Within DFT-HSE06, calcium thallium iodide (CaTl₂I₄) (space group C2/m, No. 12) is found to have a calculated band gap of 3.70 eV. MoPd₄ intermetallic (space group R3̄m, No. 166) was studied in DFT-PBEsol, where its bulk modulus equals 219 GPa. HfSSe (space group C2/m, No. 12) was studied in r²SCAN+D3(BJ), where its directionally averaged hole effective mass (harmonic mean) equals 0.303 m0. Within optB86b-vdW, Rh₂CoPb intermetallic (space group I4/mmm, No. 139) is found to have a density of states within about 0.2 eV of the Fermi energy of 1.078 states/eV per atom, an avg. Fermi velocity v_F of 2.603 10⁵ m/s, a DOS spin polarization near E_F of -47.89 % and a largest local magnetic moment (spin contribution) of 1.655 μ_B. Within DFT-PBEsol, zirconium cobalt nickel silicide (Zr₄Co₃NiSi₄) (space group I4̄2m, No. 121) ((001)-plane biaxial strain: +1.5%) (remark: doubtful: the smearing may have much effect on the result) is found to have a DOS spin polarization near E_F of -15.78 % and a largest local magnetic moment (spin contribution) of 0.470 μ_B. LiVPO₅ (space group C2/m, No. 12) was studied in DFT (LDA), where its net magnetization equals 0.12 μ_B/atom. hexagonal La2O3 (space group P-3m1) (+5.4% shear strain between [11-20] and [1-100]) was studied in DFT-HSE06, where its calculated band gap equals 5.23 eV. Experimentally, unstrained La2O3 (P-3m1) has a band gap of 6.0 eV (indirect, approximate). Within DFT-r2SCAN, InSb (space group P42/mnm) is found to have a volume of 37.2 Å³/atom. In the lab, InSb (F-43m) shows a volume of 34.12 Å³/atom (diffraction). NiPd3Au2Sn8 (space group Pm) was studied in DFT-HSE06, where its heat of formation equals -0.37 eV per atom. Sc₄CoNi₃ intermetallic (space group Pmm2, No. 25) was studied in MACE-MPA-0 (machine-learned potential), where its heat of formation equals -0.42 eV per atom. Within PET-MAD-S 1.6 (machine-learned potential), Ga₅N₃PAs (space group R3m, No. 160) is found to have a volume of 14.9 Å³/atom. Fe₅PtPdNi intermetallic (space group Amm2, No. 38) ((001)-plane biaxial strain: -0.5%) was studied in DFT-PBEsol, where its maximum first-shell bond length around platinum equals 2.610 Å and its ε_⊥ (normal to the (001) plane) equals 0.684 %. sodium barium platinum oxide (NaBa₂PtO₆) (space group P4/mmm, No. 123) was studied in DFT-PBEsol, where its density of states within about 0.2 eV of the Fermi energy equals 1.190 states/eV per atom. Within TM, higher manganese silicide Mn₄Si₇ (ε = +1.6% along [001], all other strain components zero) is found to have a directionally averaged hole effective mass (harmonic mean) of 2.066 m0, a ΔE vs. the undeformed cell of 3.445 meV per atom and a uniaxial stress σ (positive in tension) of 6.172 GPa. TiSn3S6Se2 (space group C2) (-1.6% biaxial strain in the (100) plane) was studied in DFT-r2SCAN, where its unit-cell parameter a equals 12.68 Å, its b-axis lattice constant equals 7.276 Å, its lattice constant c equals 7.273 Å, its calculated density equals 4.469 g/cm3, its nearest-neighbor distance averaged over all atoms equals 2.513 Å and its shortest bond length from S to its first coordination sphere equals 2.379 Å. TmMn₂Sn₂ intermetallic (space group I4/mmm, No. 139) (at the lattice parameters of TmMn₂Ge₂) was studied in LDA+U, where its net magnetization equals 0.92 μ_B/atom. Within DFT-HSE06, CsRbK₂Ca₄As₄ (space group I4mm, No. 107) is found to have a calculated band gap of 1.93 eV. CsKGe₂Sb₂ (space group P3m1, No. 156) (at the lattice parameters of CsKGe₂As₂) was studied in DFT-HSE06, where its calculated band gap equals 0.93 eV. Within DFT-HSE06, hafnium tantalum tin sulfide (HfTaSnS₆) (space group Cm, No. 8) is found to have a density of states within about 0.2 eV of the Fermi energy of 0.196 states/eV per atom. Within DFT-r2SCAN, In₂Al₃As₄Sb (space group Imm2, No. 44) is found to have a bulk modulus of 64 GPa. Within DFT-r2SCAN, K2MgCl2I2 (space group I4/mmm) (at 1.5 GPa) is found to have a volume of 30.0 Å³/atom. C₆H₅ClN₂ (space group P1̄, No. 2) (6 GPa) was studied in PET-OMat-S+D3(BJ) (machine-learned potential) (remark: without LO-TO splitting), where its highest optical phonon frequency at Γ equals 3257 cm-1. Cu₂Al₅ intermetallic (space group I4/mmm, No. 139) was studied in DFT-PBEsol, where its volume equals 14.6 Å³/atom. A sheet of Sn2SeTe was studied in rev-vdW-DF2 (remark: doubtful), where its electron effective mass equals 0.11 m0.